Simulation summary

[r2SCAN] rhombohedral BiAuTe2 (R-3m): ΔH_f = -0.1 eV atom⁻¹
[MACE-MPA-0 (machine-learned potential)] monoclinic InGa6P4Sb3 (Cm) (remark: without LO-TO splitting): highest optical phonon frequency at Γ = 331 cm-1
[PET-OMAD-S (machine-learned potential)] K2PbHfTe4 (P2/m), at 1.5 GPa (remark: without LO-TO splitting): highest optical phonon frequency at Γ = 167 cm-1
[r²SCAN+rVV10] Nb10MnRe (I4/mmm): average volume per atom = 17 Å³/atom
[MS1] rhombohedral Cd2InBiO6 (R3): conduction-band effective mass = 0.13 m_e
[LDA] CuSn3O4 (Amm2): average volume per atom = 16 Å³/atom
[r2SCAN] trigonal HfTa2W3 (P-3m1), same cell size and shape as TiTa2W3: electron-phonon resistivity at 300 K = 16 micro-ohm cm
[r²SCAN+D3(BJ)] 2H β-CuCNS: calculated band gap = 2.1 eV [experimental value: band gap = 3.6 eV]
[r2SCAN] tetragonal Sc4AuIn3 (P4/mmm): average volume per atom = 21 Å³/atom
[rVV10] trigonal Ta2Mo2S7Se (P3m1): C33 = 55.34 GPa, C44 = 16.22 GPa, polycrystalline Poisson's ratio ν (Hill average) = 0.228
[HLE16] FrK4Br5 (Immm): conduction-band effective mass = 0.50 m_e
[r2SCAN] MgCdAg2 (Fm-3m): electron-phonon interaction constant lambda = 0.284, electronic mean free path at T = 300 K = 22.26 nm
[r2SCAN] orthorhombic Ca4Cu4As2BiSb (Imm2): average DOS within approximately ±0.4 eV of the Fermi level = 0.226 states/eV per atom, maximum zone-centre phonon frequency ω_max of the modelled cell = 247.7 cm-1
[LDA] trigonal MgZn5Te6 (P3m1), (10-10) plane strained biaxially by -1.6%: calculated band gap = 1.1 eV
[RS-DDH] tetragonal BeH2 (I-42d): calculated E_g (direct) = 8.217 eV
[TASK] monoclinic YAgS2 (P2/m): reciprocal of the direction-averaged inverse hole effective mass = 0.496 m_e
[PBEsol] trigonal Ba2SrAs2 (P-3m1): mass per unit volume = 4.842 g/cc, average nearest-neighbor distance = 3.245 angstrom, a = 5.413 angstrom, cell length c = 6.922 angstrom, mean separation ⟨d⟩ between strontium and its 11 closest neighbors = 3.578 angstrom, mean separation ⟨d⟩ between barium and its 11 closest neighbors = 3.661 angstrom
[rev-vdW-DF2] orthorhombic BaSrMg4 (Imm2) (remark: doubtful: it includes the strain energy of another functional's geometry): ΔH_f = -0.1 eV atom⁻¹
[PBEsol] tetragonal ScTiIrGa (P4mm): bulk elastic modulus = 137 GPa
[r²SCAN+SOC] Zr2Sn (I4/mcm): ΔH_f = -0.5 eV atom⁻¹
[WC] Hf6VMoSi4 (C2/m) (remark: doubtful: the average over energy may be far from the value at the Fermi level itself, and can even change the other way): average DOS within approximately ±0.4 eV of the Fermi level = 0.650 states/eV per atom
[LDA] tetragonal Zn3S2Te (I-4m2), (001) plane strained biaxially by +1.2%: calculated E_g (direct) = 1.217 eV
[LDA] hexagonal Ca3BBiO3 (P63/mmc), same cell size and shape as Ca3BSbO3: calculated E_g (direct) = 2.257 eV
[LDA] monoclinic SnSeS (P2/m): average volume per atom = 24 Å³/atom